Computed values

ReSiP (I4mm) was studied in r2SCAN meta-GGA, where its density equals 10.23 g/cm³, its cohesive energy equals 5.02 eV/atom and its states at Fermi level equals 0.559 per eV per atom.
Within r2SCAN+rVV10, Ca<sub>2</sub>NiN<sub>2</sub> (I4/mmm) is found to have a volume of 15.1 Å³ per atom. Experiment gives Ca2NiN2 (I4/mmm) a volume of 15.56 Å³/atom (297 K, diffraction).
Within r2SCAN meta-GGA, SrSn (Cmcm) is found to have a formation energy of -0.80 eV per atom.
NaPaN2 (R-3m) was studied in HSE06 hybrid DFT, where its theoretical band gap equals 3.49 eV.
Within HSE06 hybrid DFT, Sr<sub>2</sub>YSbO<sub>6</sub> (Fm-3m) is found to have a theoretical least direct gap of 5.56 eV, a density of 5.61 g/cm³ and an energy above competing phases of 49 meV/atom.
terbium phosphate (TbPO<sub>4</sub>) (I4<sub>1</sub>/amd) was studied in DFT (PBEsol), where its rise of pressure for each kelvin at fixed volume and 300 K by PBEsol equals 1.83 MPa/K and its spread of the thermal expansion among the three axes at 300 K by PBEsol equals 1.7 10⁻⁶/K.
Within r2SCAN meta-GGA, Tc<sub>6</sub>CoGe (Pmm2) is found to have a density of 10.92 g/cm³, an energy above competing phases of 50 meV/atom, a cohesive energy of 5.78 eV/atom and a states at Fermi level of 0.66 per eV per atom.
Within DFT (PBEsol), tetragonal titanium hydride is found to have a rise of pressure for each kelvin at fixed volume and 300 K by PBEsol of 2.61 MPa/K.